DFT results

Q: What does r²SCAN give for Cs2Cu3O4 in R-3m?
A: The density is 5.25 g/cm³, the energy relative to competing phases is 44 meV atom⁻¹ and the cohesive energy (E_coh) is 3.70 eV/atom.

Task: estimate the r²SCAN result for Au3 Rb2 Tl1 in #51.
Answer: density 9.00 g/cm³, energy relative to competing phases -34 meV atom⁻¹, cohesive energy (E_coh) 2.64 eV/atom and DOS at the Fermi level 0.09 per eV per atom

Task: estimate the r²SCAN result for Ni2 Os1 Re2 W1 in #11.
Answer: volume 13.3 Å³/atom

Task: estimate the r²SCAN+rVV10 result for Cd1 Mn2 S4 in #141.
Answer: volume 19.9 Å³/atom

Task: estimate the r²SCAN result for Ba2 F2 O2 in #109.
Answer: density 5.21 g/cm³ and cohesive energy (E_coh) 4.91 eV/atom

As measured, NiMn2O4 (spinel, Fd-3m) has a saturation moment per atom of 0.25 μB.
Q: What does PBE+U give for inverse spinel nickel manganite in #74?
A: The magnetization M is 0.86 μ_B/atom.

In the lab, As2 Ga1 K2 Li1 (Cmce) shows a volume of 24.63 Å³/atom (diffraction).
Task: estimate the rev-vdW-DF2 result for As2 Ga1 K2 Li1 in #72.
Answer: volume 25.0 Å³/atom

Task: estimate the rev-vdW-DF2 result for GeI3 in R-3.
Answer: E_f -0.24 eV/atom